GLLB-SC predicts that a 2D form of GeBi2Te4 (+2% uniaxial strain along the shortest lattice vector) has a CBM effective mass of 0.14 m_0.
r2SCAN gives Sn3Ge2C9 in #160 (remark: doubtful: it includes the strain energy of another functional's geometry) a ΔEf of 1.03 eV/atom.
PBE+rVV10L predicts that LaNi3Sn2 in #191 has a computed band gap of 0.00 eV.
PBE predicts that InSc4Al2N7 in #107 (remark: doubtful: the gap is so narrow that the bands may be inverted) has a CBM effective mass of 0.26 m_0.
SCAN gives Ge2SbAuTe5 in #156 a computed band gap of 0.00 eV.
r2SCAN gives LuYSc2O6 in #44 a volume of 12.4 Å^3/atom.
r2SCAN gives S in #154 (remark: doubtful: it relaxed to a cell whose proportions differ from the given one's by over 8%) a lowest optical-branch frequency at the BZ center (negative for an imaginary mode) of 92.69 cm-1.
As measured, ScCuO2 (3-layer polytype, R-3m) at ambient pressure has an optical gap of 3.88 eV (powder, UV-vis absorption spectra). r2SCANh predicts that delafossite ScCuO2 in #166 (at a pressure of 1.5 GPa) has a computed band gap of 3.31 eV.
PBEsol gives Zn2SSe in P3m1 a lowest optical-branch frequency at the BZ center (negative for an imaginary mode) of 61.07 cm-1.
r2SCAN predicts that TiTa2NbN4 in #160 (at a pressure of 6 GPa) has a volume of 10.2 Å^3/atom.
HSE06 gives BaSr2Zr3O9 in P-3m1 a computed Eg (direct) of 5.078 eV.
PBEsol gives Fe5Co2Pt2Ni in #123 a unit cell dimension a of 2.664 angstrom, a unit-cell parameter c of 16.81 angstrom, a mass density of 11.78 g/cm³ and a mean nearest-neighbor separation of 2.483 angstrom.
PBE predicts that Sc2GaAlN4 in R3m has a lowest optical-branch frequency at the BZ center (negative for an imaginary mode) of 105.9 cm-1, an average high-frequency dielectric constant of 9.087 and an isotropically averaged refractive index n(λ → ∞) of 3.014.
PBEsol gives CoPd2NiGe4 in Pm a ΔEf of -0.43 eV/atom.
PBEsol gives MgYLuO4 in #107 a volume of 11.5 Å^3/atom.
PBE+U gives Cd3CoC4O12 in #148 a magnetic moment per atom of 0.15 μ_B/atom.
PBE+D3(BJ) gives Mo2S2SeTe in P3m1 (+3% biaxial strain in the (0001) plane, other dimensions held) a strain energy of 23.52 meV atom⁻¹ and a direction-averaged in-plane stress σip (positive for tension) of 6.293 GPa.
rev-vdW-DF2 predicts that Sn2Si4C5Ge in P3m1 (-1% biaxial strain in the (0001) plane) has a volume of 13.7 Å^3/atom.
PBEsol gives Si3Ge7C2 in Cm a ΔEf of 0.39 eV/atom.
PBEsol predicts that Li2TaNbO6 in #146 (under biaxial strain of +0.8% in the (0001) plane) has a computed band gap of 3.48 eV.
rev-vdW-DF2 gives Ge3Br2I4 in #164 a unit cell dimension a of 4.170 angstrom, a unit-cell parameter c of 20.17 angstrom, a mass density of 4.840 g/cm³, a mean nearest-neighbor separation of 2.958 angstrom, a shortest Ge–neighbor distance in the first coordination shell of 2.864 angstrom and a largest Ge–ligand distance in the first coordination shell of 3.006 angstrom.
r2SCAN predicts that PdP2 in C2/c has a CBM effective mass of 0.19 m_0.
HSE06@PBE gives NaLiNb2O6 in #146 (under biaxial strain of -2.4% in the (0001) plane) a computed band gap of 5.15 eV.
PBEsol gives Ba2HfZrO6 in #123 a computed band gap of 3.28 eV.
SevenNet-0+D3(BJ) (machine-learned potential) gives Sn2SSe3 in #12 a G_VRH of 14.62 GPa, a polycrystalline Young's modulus (Hill) of 38.71 GPa and a Hill-averaged Poisson ratio of 0.324.
PBE+D3(BJ) gives CdI2-type MgBr2 (under biaxial strain of -1% in the (0001) plane) a volume of 25.9 Å^3/atom.
WC predicts that NbZr2O6 in #164 ((0001) plane strained biaxially by +3.6%, remaining dimensions unchanged) (remark: doubtful: the average over energy may be far from the value at the Fermi level itself, and can even change the other way) has a density of states within about 0.2 eV of the Fermi energy of 0.723 states/eV per atom.
MACE-MPA-0+D3(BJ) (machine-learned potential) predicts that Mg2Zn5O7 in #160 has a lowest optical-branch frequency at the BZ center (negative for an imaginary mode) of 44.53 cm-1.
PBEsol gives HgZnSe2 in #156 (under biaxial strain of +1.6% in the (10-10) plane) a volume of 26.0 Å^3/atom.
PET-OMat-S (machine-learned potential) predicts that AlScGaN3 in #156 has a stiffness matrix element C44 of 104.3 GPa, a Hill-averaged Poisson ratio of 0.256, a longitudinal sound velocity vl (polycrystalline) of 8.603 km/s, a polycrystalline transverse sound velocity of 4.926 km/s and a Debye temperature from elastic constants of 758.5 K.
PBE predicts that AuZn2Ga2 in #37 (remark: doubtful: the k-mesh, or the interpolation on it, may be too coarse) has a density of states within about 0.2 eV of the Fermi energy of 0.308 states/eV per atom.
PBE gives MgZnO2 in #65 (under biaxial strain of +1.6% in the (001) plane) a volume of 13.0 Å^3/atom.